| Formula | Symmetry | Case | Theory | Remark | Result | lab value |
|---|---|---|---|---|---|---|
| trigonal Sn2TaHf3 | P-3m1, trigonal | - | PBEsol | - | DOS within ~0.2 eV of EF 0.513 states/eV per atom; shear modulus (VRH average) 44.07 GPa; Young's modulus (Voigt–Reuss–Hill average) 119.4 GPa; elastic stiffness constant C11 212.7 GPa; elastic stiffness constant C12 116.5 GPa; elastic stiffness constant C13 80.17 GPa | - |
| tetragonal AgGaTe2 (silver gallium telluride) | I-42d, tetragonal | - | LDA | - | bulk modulus B 58 GPa | bulk modulus = 41.21 GPa (powder) |
| monoclinic CuIr2Zr2 | C2/c, monoclinic | - | PET-OMat-S (machine-learned potential) | - | shear modulus (VRH average) 30.98 GPa; Young's modulus (Voigt–Reuss–Hill average) 86.84 GPa; ν (Hill average) 0.401; longitudinal wave velocity of the polycrystalline aggregate 3.950 km/s; transverse acoustic velocity vT in polycrystalline form 1.603 km/s; θD^el 208.7 K | - |
| orthorhombic CoMo5Nb2 | Pmmm, orthorhombic | - | PBEsol | - | magnetization M 0.19 Bohr magnetons per atom | - |
| trigonal GeIn4STe6 | P-3m1, trigonal | - | OFR2 | doubtful: it includes the strain energy of another functional's geometry | formation energy from the elements -0.30 eV atom⁻¹ | - |
| trigonal Al4Ga2P5As | P3m1, trigonal | (0001) biaxial strain, ε = -1.5% | HSE06 | - | strong-absorption edge at α = 10 × 10⁴ cm⁻¹ 3.863 eV; R(589 nm) 24.00 %; n(589 nm) 2.921; imaginary part of the refractive index at 589 nm 0.000; n(193 nm) 2.282; imaginary part of the refractive index at 193 nm 2.940 | - |
| monoclinic MnCr2ZrO8 | Cm, monoclinic | - | HSE06 | - | calculated band gap 1.25 eV | - |
| Ba2PbAl | R3m | - | PET-OMat-S (machine-learned potential) | - | elastic stiffness constant C44 2.72 GPa; ν (Hill average) 0.311; longitudinal wave velocity of the polycrystalline aggregate 2.169 km/s; transverse acoustic velocity vT in polycrystalline form 1.135 km/s; θD^el 106.3 K | - |
| monoclinic Ni3PdTi2HfSb4 | Pm, monoclinic | - | PBEsol | - | lowest ω_opt(Γ) (< 0 if imaginary) 70.48 cm-1 | - |
| ZrW2TaSi4 | C2/m | - | PET-OMat-S (machine-learned potential) | - | mean atomic volume 15.9 Å^3/atom | - |
| antifluorite potassium hexachlororhenate(IV) | Fm-3m, cubic | -1.5% uniaxial strain parallel to [001] | HSE06 | not the ground state | volumetric mass density 3.190 g cm⁻³; average distance from each atom to its closest neighbor 2.613 Å; shortest K–neighbor distance in the first coordination shell 3.520 Å; distance from K to its farthest first-shell neighbor 3.553 Å; mean transverse strain ε_trans 0.549 % | unstrained K2ReCl6 (Fm-3m): density = 3.34 g/cm³ |
| tetragonal InBi (indium bismuthide) | P4/mmm, tetragonal | - | BLYP | - | DOS within ~0.2 eV of EF 0.587 states/eV per atom | - |